DFT results

Q: What does r2SCAN+rVV10 give for PbMnTeI2 in P3m1?
A: The atomic volume is 34.1 A^3/atom.

Task: estimate the r2SCAN+rVV10 result for Ge₂N₂Sr₃ in P2₁/m.
Answer: atomic volume 22.0 A^3/atom
In the lab, Ge2N2Sr3 (P21/m) shows a volume of 22.34 Å³/atom (diffraction).

Task: estimate the r²SCAN result for Li2US3 in C2/m.
Answer: atomic volume 20.1 A^3/atom

Task: estimate the r2SCAN+D4 result for ClNbO₄ in P2₁.
Answer: atomic volume 14.5 A^3/atom